Within OFR2, FePt3 (space group P4/mmm) (remark: not the ground state) is found to have a total magnetic moment per atom of 0.94 μ_B/atom. Experiment gives Fe0.25Pt0.75 (alloy, Fm-3m) a saturation moment per atom of 0.94 μB (4.2 K, magnetization).